DFT results

Within r2SCAN meta-GGA, Ba4Pb2Mg11F34 (space group P-1) (temperature: 300) is found to have a highest directional κL at room temperature (r2SCAN) of 1.69 W m⁻¹ K⁻¹, a mean κ_lat at room temperature with no phonon–isotope scattering (r2SCAN phonon BTE) of 1.57 W m⁻¹ K⁻¹, a Γ_4ph/Γ_total of heat-carrying phonons at room temperature (r2SCAN, BTE) of 9.3 %, a phonon MFP at 50% of cumulative κL at room temperature from the Boltzmann transport equation with r2SCAN of 21.2 nm, a lattice contribution to the thermal conductivity along a at room temperature (Boltzmann transport, r2SCAN functional) of 1.52 W m⁻¹ K⁻¹ and a component of the lattice thermal conductivity tensor along b at room temperature (DFT-r2SCAN, BTE) of 1.67 W m⁻¹ K⁻¹.
Within Boltzmann equation in r2SCAN+rVV10, with Hg's mass set to 112.4, Cs2HgCd4SnSe8 (space group C2/c) (temperature: 300, mass of: Hg, mass: 112.4) is found to have a Tr(κph)/3 at room temperature from the phonon Boltzmann equation at the r2SCAN level, with one atomic species assigned a different mass of 0.28 W m⁻¹ K⁻¹, a maximum directional κL at room temperature from the r2SCAN phonon Boltzmann transport equation with one element's mass modified of 0.30 W m⁻¹ K⁻¹, a smallest principal component of the lattice thermal conductivity tensor at room temperature from the Boltzmann transport equation with r²SCAN and a modified mass for one element of 0.23 W m⁻¹ K⁻¹, a r2SCAN-BTE phonon thermal conductivity anisotropy factor (highest/lowest direction) at room temperature after changing the atomic mass of one element of 1.32, a mean phonon thermal conductivity of the isotopically pure crystal at room temperature from the Boltzmann transport equation in r2SCAN, with the mass of one element altered of 0.28 W m⁻¹ K⁻¹ and a r²SCAN BTE mode-averaged phonon linewidth normalized by frequency at room temperature with mass substitution on one element of 7.65 %.
Within G0W0 from r2SCAN (with r2SCAN's spin-orbit coupling added), ordered Sr4BeGe0.5Si2.5B2O14 (space group P-4) is found to have a minimum vertical band gap from one-shot GW with spin-orbit coupling of 7.90 eV and a calculated offset of the smallest direct gap above the band gap in G0W0 with SOC of 0.11 eV.
Within r2SCAN meta-GGA, ordered Cd0.5Zn0.5O (space group P3m1) is found to have a formation enthalpy of -1.3 eV/atom.
Within r2SCAN meta-GGA, the barium iron arsenide BaFe2As2 (space group I4/mmm) is found to have a ρ of 6.15 g/cc, an energy relative to competing phases of -90 meV/atom, an E_coh per atom of 4.11 eV/atom and a DOS(EF) of 0.09 per eV per atom.
Cs3Ag intermetallic (space group Cmcm) (no spin) was studied in r2SCAN meta-GGA, where its ρ equals 2.64 g/cc, its E_coh per atom equals 1.19 eV/atom and its DOS(EF) equals 0.705 per eV per atom.
the cesium potassium phosphide CsK2P (space group P6_3mc) was studied in r2SCAN+rVV10, where its incompressibility equals 15 GPa.
the manganese selenide MnSe (space group P6_3/mmc) was studied in HSE06 hybrid DFT, where its atomic volume equals 24 Å³/atom. Experimentally, MnSe (P63mc) has a volume of 24.70 Å³/atom (diffraction).
Within r2SCANh, the cesium gallium hafnium oxide CsGaHf2O6 (space group Immm) is found to have a calculated Eg (direct) of 5.50 eV, a ρ of 6.65 g/cc and an energy relative to competing phases of 96 meV/atom.
Within TASK, LiIn3As2Se2 (space group P-4m2) is found to have a calculated difference between the minimum direct gap and the fundamental gap with the TASK functional of 0.00 eV.
K2SeS4 (space group Pnma) was studied in HSE06 hybrid DFT, where its calculated bandgap equals 2.5 eV.
Within Boltzmann equation in PET-MAD, on a structure that the potential relaxed and DFT didn't, the potassium vanadium oxide KVO3 (space group Pbcm) (temperature: 300) is found to have a mode-averaged relative phonon linewidth ⟨Γ/ω⟩ (MLFF + BTE, 300 K) of 8.69 %.
Sr2GeB2O7 (space group P-42_1m) was studied in r2SCAN meta-GGA, where its atomic volume equals 12 Å³/atom.
MnGe3O8 (space group Cmmm) (temperature: 300) was studied in r2SCAN meta-GGA (remark: without scattering by spins), where its lattice thermal conductivity along the most conductive direction at room temperature (BTE, r2SCAN) equals 51.88 W m⁻¹ K⁻¹, its mean κ_lat at room temperature with no phonon–isotope scattering (r2SCAN phonon BTE) equals 41.87 W m⁻¹ K⁻¹, its lattice contribution to the thermal conductivity along a at room temperature (Boltzmann transport, r2SCAN functional) equals 36.18 W m⁻¹ K⁻¹, its component of the lattice thermal conductivity tensor along b at room temperature (DFT-r2SCAN, BTE) equals 32.31 W m⁻¹ K⁻¹ and its c-axis lattice thermal conductivity at room temperature from the Boltzmann transport equation with r2SCAN equals 51.88 W m⁻¹ K⁻¹.
Within r2SCAN meta-GGA, the scandium magnesium nitride Sc2Mg12N3 (space group R-3m) is found to have a ρph(300 K) along the most conductive axis of 7.06 μΩ-cm.
the iron vanadium oxide FeV2O6 (space group P2_1/c) was studied in r2SCAN+U, where its formation enthalpy equals -2.2 eV/atom. As measured, FeV2O6 (phase not stated) has a formation enthalpy of -1899 kJ/mol (298 K).
Pt2PI (space group P-4m2) was studied in r2SCAN meta-GGA, where its atomic volume equals 23 Å³/atom.
Within r2SCAN meta-GGA, the cesium indium arsenide Cs2In2As3 (space group C2/m) is found to have a ρ of 4.72 g/cc, an energy relative to competing phases of 56 meV/atom and an E_coh per atom of 2.61 eV/atom.
Within r2SCAN+rVV10, the (111) surface plane of titanium ruthenium telluride TiRuTe (space group F-43m) (remark: may be polar) is found to have a γ_surf of 1.9 J/m^2.
the titanium tin oxide TiSnO4 (space group Pnc2) was studied in r2SCAN meta-GGA, where its modulus of rigidity equals 88 GPa and its Young's modulus (Y) equals 230 GPa.
LiSi7B6 (space group Cmce) (compare: mixture) was studied in RPBE, where its GGA-RPBE atomic volume equals 14.16 Å³/atom and its ΔEf (RPBE) equals -0.062 eV/atom.
the lanthanum zirconium sulfide La2ZrS5 (space group Pnma) was studied in r2SCAN+rVV10, where its modulus of rigidity equals 43 GPa and its Young's modulus (Y) equals 110 GPa.
Within r2SCAN+rVV10, PtSn3Se4S4(01-14) (space group P-3m1) is found to have a γ_surf of 0.5 J/m^2.
(BF3)(PF3) (space group P212121) (element: P) was studied in BSE on r2SCAN, where its E_CBM − E_peak for the first P K-edge XANES peak (BSE) equals 7.1 eV and its linear dichroism in P K-edge XAS equals 0.61 Mb.
the zirconium molybdenum sulfide ZrMo6S8 (space group P-1) was studied in r2SCAN meta-GGA, where its incompressibility equals 92 GPa.
Within HSE06 hybrid DFT, ZrTeSe2 (space group Pmn21) is found to have a calculated bandgap of 0.8 eV.
Within r2SCAN meta-GGA, ScTaIr2Sb2 (space group I-42d) is found to have a net magnetization of 0.0 Bohr magnetons per atom.
elpasolite Cs2NaYF6 was studied in r2SCAN meta-GGA, where its formation enthalpy equals -3.6 eV/atom.
Within HSE06 hybrid DFT, ordered In0.5Al0.5Se (space group I4/mcm) is found to have a calculated bandgap of 0.1 eV.
Within r2SCAN meta-GGA, the neodymium palladium platinum oxide Nd2PdPtO5 (space group P2/m) (remark: 4f levels left out) is found to have a calculated Eg (direct) of 1.75 eV.
Within HSE06 hybrid DFT, ZnAl2GeN4 (space group I-42m) (temperature: 300) is found to have a BTE-predicted c-direction phonon thermal conductivity κph at room temperature in HSE06 of 76.32 W m⁻¹ K⁻¹.
the niobium cobalt silicide Nb4CoSi (space group P4/mcc) (spin-orbit: if heavy) was studied in anisotropic Eliashberg theory in r2SCAN, where its anisotropic Migdal–Eliashberg critical temperature Tc (r²SCAN, SOC-corrected where applicable) equals 6.7 K.